Calculated properties

r2SCAN predicts that NaCl-type calcium selenide has a lattice constant a of 5.944 Å, a mass per unit volume of 3.766 g/cm^3, an average nearest-neighbour interatomic distance of 2.972 Å and a mean interatomic distance between calcium and its 6 nearest neighbouring atoms of 2.972 Å. As measured, CaSe (Fm-3m) has a = 5.91 Å (host lattice for dilute Eu2+ doping) and a density of 3.82 g/cm³.
PBEsol predicts that AlAuLiY (F-43m, #216) (remark: doubtful) has an average high-frequency dielectric constant of 22.21, an average lattice thermal conductivity at 300 K of 4.578 W/(m·K), an average κL at 300 K (isotopically pure) of 4.594 W/(m·K) and a directionally averaged long-wavelength refractive index of 4.713.
HSE06 predicts that ordered In2Sb0.5As2.5 (Imm2, #44) (at the lattice parameters of In4GaAs5) has a calculated electronic band gap of 0.22 eV.
HSE06 gives BeMnO4Zn2 (I-42m, #121) (-2.4% [110] uniaxial strain) a lowest Γ-point phonon frequency excluding acoustic modes (imaginary reported as negative) of 149.4 cm^-1.
AM05 predicts that AsNi5Zr (P4/mmm, #123) (at the lattice parameters of ZrPd5As) has a density of states within about 0.2 eV of the Fermi energy of 0.600 states/eV per atom.
rev-vdW-DF2 gives tetradymite-type Bi2Se2Te (under 6 GPa) (remark: without LO-TO splitting) a highest phonon wavenumber at q = 0 (without LO–TO splitting) of 182 cm^-1. In experiments on Bi2Se2Te (rhombohedral tetradymite-type, R-3m) at ambient pressure, the highest zone-centre phonon is 159 cm⁻¹ (300 K, polarised micro-Raman).
PBEsol predicts that NbPt2 (Immm, #71) (+1.6% equibiaxial strain in (001)) (remark: without LO-TO splitting) has a highest phonon wavenumber at q = 0 (without LO–TO splitting) of 183 cm^-1.
MN12-SX predicts that Cd2HgS2Se (Imm2, #44) has a calculated lowest direct band-gap energy E_dir of 1.081 eV.